First-principles data

Dy2V5Rh3 (Ibam, #72)
functional: GGA-PBE
volume: 18 Å³/atom

sinoite (disilicon dinitride oxide), +2% axial strain in the [100] direction
functional: LDA
longest distance from Si to its first shell of neighbours: 1.729 Å
mean transverse strain: -0.465 %

TiSi2C3 (P3m1, #156), +3% axial strain in the [0001] direction
functional: GGA-PBE
remark: doubtful: the k-points may have missed a band edge, or a crossing of bands
mean electron mass: 1.17 m_e

TaSn2Se6 (P-3m1, #164), biaxial ε_∥ = +2%, (0001) plane
functional: PBE+D3(BJ)
strain normal to the (0001) plane: -1.480 %

FeIn2S4 (Fd-3m), spins ferromagnetic
functional: LDA
density of states within about 0.4 eV of the Fermi level: 0.376 states/eV per atom
spin polarisation near the Fermi level: -93.88 %
largest spin moment on one atom: 3.340 μB

In2AlAsSb2 (Imm2, #44), biaxial ε_∥ = -3%, (001) plane
functional: LDA
lowest optical phonon at the zone centre (negative if imaginary): 33.80 cm⁻¹

WFe2Al (Fm-3m), on the lattice of NbFe2Al
functional: GGA-PBE
density of states within about 0.2 eV of the Fermi level: 0.826 states/eV per atom
mean Fermi velocity: 1.796 10⁵ m/s
spin polarisation near the Fermi level: 89.98 %
shear modulus (Hill average): 53.85 GPa
Young's modulus (Hill average): 149.0 GPa
elastic constant C11: 231.0 GPa

InBN2 (I-42d, #122)
functional: PET-OMAD-S (machine-learned potential)
volume: 10 Å³/atom

aluminium tantalate (P-4m2, #115)
functional: rev-vdW-DF2
volume: 10 Å³/atom
observed: AlTaO4 (C2/m): volume = 11.73 Å³/atom (diffraction)

TaNbRu2 (P4/mmm), +1.6% biaxial strain in the (001) plane
functional: optB88-vdW
density of states within about 0.2 eV of the Fermi level: 0.974 states/eV per atom
mean Fermi velocity: 3.412 10⁵ m/s
mean in-plane stress, positive in tension: 5.117 GPa

lead titanium oxide (Amm2, #38)
functional: GLLB-SC
calculated band gap: 3.6 eV

Sr2ZnP2 (Ibam)
functional: PET-OMat-S (machine-learned potential)
energy of formation: -0.9 eV/atom

ordered Ta0.75Nb0.25NO (Cm, #8)
functional: WC
remark: doubtful
hole mass (harmonic mean over directions): 1.174 m_e

FeCoC2O6 (R-3, #148)
functional: GGA-PBEsol
net moment: 0.7 μB/atom

NbMoCN (P3m1, #156)
functional: MACE-MPA-0 (machine-learned potential)
remark: without LO-TO splitting
top optical phonon: 555 cm-1

LaAl3O6 (P3m1)
functional: r²SCAN
mean electron mass: 1.46 m_e

ordered W0.5Mo0.5S2 (P-6m2, #187), [1-100]–[0001] shear strain: +3.6%
functional: LDA
hole mass (harmonic mean over directions): 0.690 m_e
energy relative to the unstrained cell: 1.395 meV/atom
shear stress: 0.683 GPa

Ag2La2Si3O10 (I4/mmm, #139)
functional: GGA-PBE
remark: doubtful: it includes the strain energy of another functional's geometry
energy of formation: -2.3 eV/atom

Ti6Co8Ni8Ge7 (Fm-3m, #225)
functional: GGA-PBE
lattice constant a: 11.36 Å

ZrV2 (Fd-3m, #227), same cell size and shape as ZrFe2
functional: GGA-PBEsol
calculated band gap: 0.0 eV

ZnPbO2 (P4mm), +1.6% uniaxial strain along [110], other dimensions held
functional: rev-vdW-DF2
mean distance to the nearest neighbour: 2.130 Å
shortest distance from Pb to its first shell of neighbours: 2.382 Å
longest distance from Pb to its first shell of neighbours: 2.382 Å

AgCu4Al5 (C2/m, #12), +2.4% axial strain in the [010] direction
functional: r²SCAN
longest distance from Ag to its first shell of neighbours: 2.719 Å
mean transverse strain: -0.713 %

glaserite-type K3LuV2O8
functional: PBE+U
volume: 17 Å³/atom
observed: volume = 16.07 Å³/atom (293 K, diffraction)

GaB5P6 (Cm)
functional: MACE-MPA-0 (machine-learned potential)
volume: 13 Å³/atom

ZrPtS4 (P2/m, #10)
functional: rev-vdW-DF2
calculated band gap: 0.6 eV

NaCl-type thallous bromide, +2.4% [001] uniaxial strain, lateral dimensions fixed
functional: HSE06@PBE
calculated smallest direct gap: 2.603 eV
observed: unstrained TlBr (Pm-3m): smallest direct gap = 3.02 eV

AuPb4 (Ccce), started as Ccce
functional: MS2
energy of formation: 0.0 eV/atom

LaBiV2O8 (I-4m2, #119)
functional: GGA-PBE
mean electron mass: 1.44 m_e

MoAl2 (Fm-3m)
functional: r²SCAN
remark: doubtful
net moment: 0.6 μB/atom

PtAu2 (I4/mmm, #139)
functional: SevenNet-l3i5 (machine-learned potential)
volume: 17 Å³/atom

rock-salt platinum hydride
functional: AM05
calculated band gap: 0.0 eV

Cd6TeS3Se2 (Cm, #8), biaxial ε_∥ = +1%, (001) plane
functional: r²SCAN
lattice constant a: 16.03 Å
lattice constant b: 4.349 Å
lattice constant c: 10.09 Å
density: 5.176 g/cm³
mean distance to the nearest neighbour: 2.606 Å
shortest distance from S to its first shell of neighbours: 2.556 Å